compound & space group & system & theory & result & lab value \\
\hline
cubic InN & - & at 10 GPa & r2SCAN & lattice parameter a 4.896 Å; ρ_calc 7.289 g/cm³; average distance from each atom to its closest neighbor 2.120 Å; shortest center-to-vertex distance in the In coordination polyhedron 2.120 Å; d_max from In to its first coordination shell 2.120 Å; (V − V0)/V0 -6.040 % & InN (cubic, F-43m) at ambient pressure: a = 4.98 Å (300 K), density = 6.97 g/cm³ (X-ray) \\
Rb2Cu2TiS4 & P42/mcm & +1% biaxial strain in the (001) plane & r2SCAN & lattice parameter a 5.648 Å; cell parameter along the c axis 13.19 Å; ρ_calc 3.743 g/cm³; average distance from each atom to its closest neighbor 2.564 Å; shortest center-to-vertex distance in the Ti coordination polyhedron 2.276 Å; d_max from Ti to its first coordination shell 2.276 Å & unstrained Rb2Cu2TiS4 (P42/mcm): a = 5.605, c = 13.154 Å (153 K, diffraction) \\